Computed values

With HSE06, we obtain for Cs₂TlCl₃ in Immm, no. 71 (+1.5% biaxial strain in the (001) plane, other dimensions held) (remark: without LO-TO splitting) a highest zone-center phonon of 117 cm⁻¹.
Calculations on ordered Rb₀.₇₅K₀.₂₅I in Cmmm, no. 65 (-3% biaxial strain in the (001) plane) with r2SCAN (remark: without LO-TO splitting) yield a highest zone-center phonon of 118 cm⁻¹.
Calculations on TiIrAgGa in F-43m, no. 216 with MACE-MPA-0 (machine-learned potential) (remark: without LO-TO splitting) yield a highest zone-center phonon of 200 cm⁻¹.
Calculations on oxygen (O) in P4₂/mnm, no. 136 (at 3 GPa) with r2SCAN+D3(BJ) (remark: without LO-TO splitting) yield a highest zone-center phonon of 1631 cm⁻¹.
With LDA, we obtain for gamma-germanium nitride (+2% uniaxial strain along [001]) (remark: without LO-TO splitting) a highest zone-center phonon of 850 cm⁻¹. When unstrained Ge3N4 (Fd-3m) is measured, the highest zone-centre phonon is 856 cm⁻¹ (powder, Raman spectroscopy).
With HSE06, we obtain for CaPtAgGe₂ in I-4m2, no. 119 (remark: without LO-TO splitting) a highest zone-center phonon of 242 cm⁻¹.
Calculations on MgGa₃ in Pm-3m, no. 221 with PET-OMAD-S (machine-learned potential) (remark: without LO-TO splitting) yield a highest zone-center phonon of 219 cm⁻¹.
Calculations on SnSi₁₁ in P3m1, no. 156 with r2SCAN (remark: without LO-TO splitting) yield a highest zone-center phonon of 501 cm⁻¹.
With PET-OMat-S (machine-learned potential), we obtain for CaAg₃Ge in P4mm, no. 99 (remark: without LO-TO splitting) a highest zone-center phonon of 205 cm⁻¹.
With r2SCAN, we obtain for beta-cristobalite SiO2 in I-42d (remark: without LO-TO splitting) a highest zone-center phonon of 1130 cm⁻¹. Measurements on SiO2 (rutile (stishovite), P42/mnm) find a highest zone-centre phonon of 967 cm⁻¹ (Raman scattering).
With PET-OMat-S (machine-learned potential), we obtain for Ti₄Fe in I4/m, no. 87 (remark: without LO-TO splitting) a highest zone-center phonon of 276 cm⁻¹.
With rVV10, we obtain for I₃F in Cmc2₁, no. 36 (remark: without LO-TO splitting) a highest zone-center phonon of 334 cm⁻¹.
Calculations on Pd₃SeS₅ in P3m1, no. 156 with r2SCAN+D3(BJ) (remark: without LO-TO splitting) yield a highest zone-center phonon of 328 cm⁻¹.
With PBEsol, we obtain for B₄N₂PAs in P3m1, no. 156 (remark: without LO-TO splitting) a highest zone-center phonon of 988 cm⁻¹.
With r2SCAN, we obtain for MgMoN₂ in P6₃/mmc, no. 194 (+2% uniaxial strain along [0001]) (remark: without LO-TO splitting) a highest zone-center phonon of 777 cm⁻¹.
Calculations on L12 VIr₃ (at 9 GPa) with rVV10 (remark: without LO-TO splitting) yield a highest zone-center phonon of 187 cm⁻¹.
Calculations on V₉Ti₂Re in Cmmm, no. 65 (+2% biaxial strain in the (010) plane) with PBEsol (remark: without LO-TO splitting) yield a highest zone-center phonon of 265 cm⁻¹.
With PBEsol, we obtain for Ru₂PdSi₂ in P4/mbm, no. 127 (remark: without LO-TO splitting) a highest zone-center phonon of 459 cm⁻¹.
Calculations on SrPbS₂ in R-3m, no. 166 with LDA (remark: without LO-TO splitting) yield a highest zone-center phonon of 249 cm⁻¹.
Calculations on In₂AlN₃ in Fmm2, no. 42 with PBEsol (remark: without LO-TO splitting) yield a highest zone-center phonon of 680 cm⁻¹.
With r2SCAN, we obtain for KTlBa₂Br₆ in R3, no. 146 (remark: without LO-TO splitting) a highest zone-center phonon of 130 cm⁻¹.
Calculations on HfPdGa2 in P4/mmm with rev-vdW-DF2 (remark: without LO-TO splitting) yield a highest zone-center phonon of 211 cm⁻¹.
With SevenNet-l3i5 (machine-learned potential), we obtain for LiCuSe in P-6m2, no. 187 (remark: without LO-TO splitting) a highest zone-center phonon of 239 cm⁻¹.
With PBEsol, we obtain for CaYIr₄ in F-43m, no. 216 (remark: without LO-TO splitting) a highest zone-center phonon of 227 cm⁻¹.
Calculations on SnSiGe2 in P3m1 with r2SCAN (remark: without LO-TO splitting) yield a highest zone-center phonon of 389 cm⁻¹.
Calculations on InB₄P₃As₂ in R3m, no. 160 (at 6 GPa) with MACE-MPA-0 (machine-learned potential) (remark: without LO-TO splitting) yield a highest zone-center phonon of 663 cm⁻¹.
Calculations on CaAuLiGe₂ in I-4m2, no. 119 with HSE06 (remark: without LO-TO splitting) yield a highest zone-center phonon of 368 cm⁻¹.
With r2SCAN, we obtain for ordered BaSn₀.₅Ge₀.₅ in Amm2, no. 38 (+2.25% biaxial strain in the (001) plane) (remark: without LO-TO splitting) a highest zone-center phonon of 156 cm⁻¹.
Calculations on HfRuFe4 in F-43m with MACE-MPA-0 (machine-learned potential) (remark: without LO-TO splitting) yield a highest zone-center phonon of 275 cm⁻¹.
Calculations on cubic calcium metagermanate perovskite in Pm-3m, no. 221 with HISS (remark: without LO-TO splitting) yield a highest zone-center phonon of 743 cm⁻¹.
With r2SCAN, we obtain for Pb5Se4Te in R-3m (remark: without LO-TO splitting) a highest zone-center phonon of 147 cm⁻¹.
With r2SCAN, we obtain for ordered Sn₀.₅Ge₀.₅ in P3m1, no. 156 (+1.5% biaxial strain in the (11-20) plane) (remark: without LO-TO splitting) a highest zone-center phonon of 246 cm⁻¹.